First-principles data

We ran r2SCAN on Ti2IrAu [P4/mmm] and found that its absorption of a small sphere in water (400 to 700 nm) is 14 μm²/μm³ and its absorption of a small sphere in water (700 to 1350 nm) is 5.5 μm²/μm³.
When SrMg2ReN4 [Pmn2_1] is calculated with r2SCAN, the Neel temperature is 21 K, the mean field temperature is 44 K, the Curie Weiss temperature is 3.6 K, the magnon bandwidth is 31 meV and the fastest magnon speed is 18 km/s.
We ran r2SCAN+U on NaPuO3 [Pnma] and found that its sizes of spin moments (with spin-orbit coupling, Pu) is 2.59 μB and its net spin moment (with spin-orbit coupling) is 2.84 μB per formula unit.
We ran r2SCAN+U on Ba3CoSb2O9 [P-3m1] and found that its largest spin moment within a sphere is 2.63 μB. In the lab, Ba3CoSb2O9 (6-layer polytype, P63/mmc) shows an ordered moment of 1.35 μB (for Co, 2.3 K, powder neutron diffraction).
We ran r2SCAN on Nb3Fe4B7 [Cmcm] and found that its resistivity times mean free path along worst axis is 33.7 ×10⁻¹⁶ Ω m² and its spin polarisation of current is 34 %.
We ran r2SCAN on Li2AgTcCl8 [C2/m] and found that its net moment is 0.00 μB/atom.
When Rb2Cu2CdCl6 [C2/m] is calculated with r2SCAN+rVV10, the volume is 26.0 Å³/atom.
We ran r2SCAN on Mn4Co8GeSi3 [R-3m] and found that its log moment slope with log volume is 0.27 and its hydrostatic bulk modulus is 231 GPa.